## ZnBeSi$_2$N$_4$ (Pc)
r2SCAN results
crystallographic density D$_x$: 4.15 g/cm³
energy relative to competing phases: 42 meV per atom
cohesive energy E$_c$: 5.36 eV/atom

## CdF$_2$·2H$_2$O (I-4m2)
HSE06 results
calculated direct band gap: 6.20 eV

## Sr$_3$ThHf$_2$N$_6$ (C2/m)
r2SCAN results
crystallographic density D$_x$: 8.32 g/cm³
cohesive energy E$_c$: 5.93 eV/atom

## Be2AlSi2N5 (P21)
HSE06 results
calculated direct band gap: 6.39 eV

## TiGa$_{23}$Al$_8$Sb$_{32}$ (Cmm2)
r²SCAN+rVV10 results
remark: the magnetic order is undecided
net spin moment: 0.02 Bohr magnetons per atom

## Sr$_3$Cd$_2$As$_2$Se$_2$ (R-3m), (10-17) face
r2SCAN results
specific surface energy: 0.43 J/m²

## Ru$_3$Rh (P2$_1$/m)
r2SCAN results
crystallographic density D$_x$: 12.45 g/cm³
energy relative to competing phases: 10 meV per atom
cohesive energy E$_c$: 6.07 eV/atom
electronic DOS g(E$_F$): 0.81 per eV per atom

## HfSe$_2$I$_2$ (C2/m)
HSE06 results
calculated direct band gap: 2.11 eV
calculated band gap with SOC: 1.90 eV

## V2W (I4/mmm), (110) surface
r2SCAN results
specific surface energy: 2.93 J/m²

## TaIrGe (Pnma), H$_\text{i}$ center
r2SCAN results
difference in total cell magnetic moment (with minus without one interstitial H atom): 0.00 μ_B

## ScSi$_2$ (Cmcm)
r2SCAN results
V/N: 16.8 Å^3/atom
expt.: ScSi2 (P6/mmm): volume 14.97 Å³/atom (diffraction)

## Ru2ZrAl (Fm-3m), (110) surface
r2SCAN results
specific surface energy: 2.21 J/m²